compound & space group & method & result & measured \\
\hline
magnesite (magnesium carbonate) & - & r²SCANh & effective isotropic shear modulus μ 73.3 GPa; tensile modulus (isotropic) 182 GPa; effective isotropic Poisson ratio 0.245; second-order elastic constant C$_{11}$ 274 GPa; second-order elastic constant C$_{12}$ 77.6 GPa; second-order elastic constant C$_{13}$ 61.6 GPa & shear modulus = 69.9 GPa (Brillouin scattering), Young's modulus = 169.7 GPa (magnesite), Poisson's ratio = 0.247 (magnesite), C11 = 259 GPa (magnesite, 298 K), C12 = 75.6 GPa (magnesite, 298 K), C13 = 58.8 GPa (magnesite) \\
wolframite-type magnesium tungstate & - & optB86b-vdW & theoretical direct band gap 3.40 eV & band gap = 4.95 eV (77 K, excitation threshold of thermally stimulated luminescence) \\
orthorhombic KV$_2$O$_4$(IO$_3$)$_3$ & #46 & rev-vdW-DF2 & theoretical direct band gap 1.48 eV & - \\
tetragonal Bi$_2$O$_2$Se (bismuth oxyselenide) & #139 & r²SCAN0 & volume per atom 18.2 Å³ per atom & volume = 18.49 Å³/atom (diffraction) \\